How well do first-principles methods describe Pb5O4(SO4) (P21/c)?

Density
- calculated, hybrid DFT (HSE06): 7.51 g/cm³
- calculated, DFT-PBEsol: 8.018 g/cm³
- calculated, DFT (r2SCAN): 7.79 g/cm³
- measured: 8.095 g/cm³ (monoclinic, calculated from X-ray cell)
- measured: 8.1047 g/cm³ (monoclinic, single crystal)

Formation energy
- calculated, DFT (r2SCAN): -1.413 eV/atom
- calculated, hybrid DFT (HSE06): -1.259 eV/atom
- measured: -1814 kJ/mol, or -1.343 eV/atom (formation enthalpy)
- measured: -1828.9 kJ/mol, or -1.354 eV/atom (formation enthalpy, 298 K)

Volume
- calculated, hybrid DFT (HSE06): 18.89 Å³/atom
- calculated, PET-OMAD-S (machine-learned potential): 17.71 Å³/atom
- calculated, DFT (r2SCAN): 18.01 Å³/atom
- calculated, DFT-PBEsol: 17.69 Å³/atom
- measured: 17.52 Å³/atom (diffraction)